| compound | space group | case | method | remark | result | measured |
|---|---|---|---|---|---|---|
| Sn2GeSiO8 | Pm | +1% biaxial strain in the (001) plane | rigid-ion Morse (force field) | - | average volume per atom 10.5 Å^3/atom | - |
| ScGaAl2N4 | P3m1 | - | LDA | - | computed E_gap 2.87 eV | - |
| SnSi₆C₇ | R3m | - | r2SCAN | - | CBM effective mass 0.44 m_0 | - |
| Li2Mn2CoO8 | C2/m | - | MACE-MPA-0 (machine-learned potential) | - | average volume per atom 10.5 Å^3/atom | - |
| Bi2Te2S | R3m | - | HSE06@PBE | - | computed lowest direct band-gap energy E_dir 0.967 eV | Bi2Te2S (R-3m): band gap 0.22 eV (polycrystal, from the Seebeck coefficient against temperature) |
| Co₂PtAl₂ | I4/mmm | - | PBE | - | density 9.496 g/cm3; mean nearest-neighbour distance 2.511 Å; lattice constant a 2.987 Å; average distance from the Pt site to its 14 nearest neighbors 2.790 Å | - |
| SrZnF₄ | P4/mmm | - | PW91 | - | E_f -2.98 eV per atom | - |
| rock-salt TiN | Fm-3m | +1.8% shear deformation between [110] and [001] | MEAM (force field) | - | min. optical phonon freq. at Γ (imag. as negative) 467.9 cm-1 | - |
| Na₂Mg₂NiGa | Fmmm | - | PBE | - | highest spin magnetic moment among all atomic sites 0.000 μB | - |
| WMoAl₁₀ | P312 | - | MACE-MPA-0 (machine-learned potential) | - | min. optical phonon freq. at Γ (imag. as negative) 106.8 cm-1 | - |
| Al₄Sb₃P | P-43m | uniaxially strained by +3% along [111], zero transverse strain | HSE06@PBE | - | computed lowest direct band-gap energy E_dir 1.460 eV | - |
| In6P5As | Pm | +2% biaxial strain in the (001) plane | PBEsol | - | ΔE vs. the undeformed cell 8.289 meV/atom; half-trace of the in-plane stress tensor (compression negative) 2.496 GPa | - |
| MnGaAlS₄ | - | two-dimensional crystal, uniaxial strain of +3% in the sheet plane, transverse to the shortest primitive vector | PBEsol | - | net magnetic moment μ 0.64 Bohr magnetons per atom | - |
| MgZnO2 | R3m | - | LDA | without LO-TO splitting | maximum zone-center phonon frequency (no LO-TO splitting) 632 cm-1 | - |
| HgSbSe₂S | - | two-dimensional crystal | r2SCAN | - | CBM effective mass 0.19 m_0 | - |
| tetragonal HfO₂ | - | - | PBE | without LO-TO splitting | maximum zone-center phonon frequency (no LO-TO splitting) 655 cm-1 | HfO2 (monoclinic, P21/c): highest zone-centre phonon 774 cm⁻¹ (highest Raman-active mode, Raman spectroscopy) |
| Fe₉Co₅Ni₂ | P4/mmm | uniaxially strained by -2.4% along [100] | PBEsol | - | c lattice constant 5.707 Å; density 8.660 g/cm3; mean nearest-neighbour distance 2.421 Å; shortest Fe nearest-neighbour distance 2.417 Å; largest Fe–ligand distance in the first coordination shell 2.433 Å; average lateral strain 0.971 % | - |
| rock-salt RbF | Fm-3m | - | SevenNet-0 (machine-learned potential) | - | Voigt–Reuss–Hill shear modulus 12.60 GPa; E_Hill 32.42 GPa; stiffness matrix element C11 44.16 GPa; stiffness matrix element C12 15.80 GPa; stiffness matrix element C44 11.65 GPa; Poisson's ratio (Voigt–Reuss–Hill average) 0.286 | shear modulus 12.7 GPa (single crystal, Voigt-Reuss-Hill average of single-crystal constants), Young's modulus 33.35 GPa (NaCl structure, polycrystal, 298 K, Voigt-Reuss-Hill average of single-crystal constants, from single-crystal elastic constants), C11 57 GPa (rock salt, single crystal), C12 14.49 GPa (NaCl type, single crystal, 300 K, adiabatic), C44 9.1 GPa (rock salt, single crystal), Poisson's ratio 0.303 (rock salt, single crystal, 300 K, Hill average from single-crystal constants, ultrasonic pulse) |
| La₂AlRuO₆ | R-3 | - | rSCAN | doubtful: the average over energy may be far from the value at the Fermi level itself, and can even change the other way | D(E) averaged from about 0.2 eV below to about 0.2 eV above E_F 0.447 states/eV per atom | - |
| WTe2 | - | sheet, -0.8% biaxial strain in its plane | PBE | without LO-TO splitting | maximum zone-center phonon frequency (no LO-TO splitting) 242 cm-1 | - |
| WSe₃ | P6/mmm | - | PBEsol | - | average volume per atom 31.8 Å^3/atom | - |
| Mo₄S₃Se₅ | P3m1 | - | PBE+D3(BJ) | - | E_f -0.80 eV per atom | - |
| ScNbO₄ | Cmmm | +6.75% shear deformation between [001] and [100] | PBE | - | mean nearest-neighbour distance 2.001 Å; shortest Sc nearest-neighbour distance 2.041 Å; largest Sc–ligand distance in the first coordination shell 2.168 Å | - |
| Zr2Fe | I4/mcm | - | r2SCAN | - | lattice constant a 6.224 Å; c lattice constant 5.750 Å; density 7.107 g/cm3; mean nearest-neighbour distance 2.697 Å; shortest Fe nearest-neighbour distance 2.697 Å; largest Fe–ligand distance in the first coordination shell 2.875 Å | a = 6.369, c = 5.591 Å (powder X-ray diffraction) |
| orthorhombic Ba2SiO4 | Pnma | - | PET-MAD-S 1.6 (machine-learned potential) | - | average volume per atom 16.0 Å^3/atom | volume 15.84 Å³/atom (diffraction) |
| LiBeAs | P4/nmm | uniaxially strained by +2% along [100] | LDA | - | hole conductivity effective mass (directional harmonic mean) 0.288 m_0; ΔE vs. the undeformed cell 2.571 meV/atom; applied uniaxial stress (σ > 0 for tension) 3.029 GPa | - |
| cubic antiperovskite Ba₃NAs | - | uniaxially strained by -0.5% along [111] | PET-OMat-S (machine-learned potential) | - | average volume per atom 33.0 Å^3/atom | - |
| CuSnP2 | I-42d | - | PBEsol | - | computed E_gap 0.00 eV | - |
| hexagonal close-packed Os | - | - | SCAN | - | computed E_gap 0.00 eV | band gap 0 eV (a metal, no gap) |
| Ta₃Al₅ | Pmmm | (001)-plane biaxial strain: -2% | LAK | - | D(E) averaged from about 0.2 eV below to about 0.2 eV above E_F 0.399 states/eV per atom | - |
| MgBe₂N₂ | P-3m1 | - | rSCAN | - | computed lowest direct band-gap energy E_dir 5.696 eV | - |
| β-quartz GeO₂ | - | - | PBEsol | - | average volume per atom 16.7 Å^3/atom | GeO2 (P42/mnm): volume 9.20 Å³/atom (diffraction) |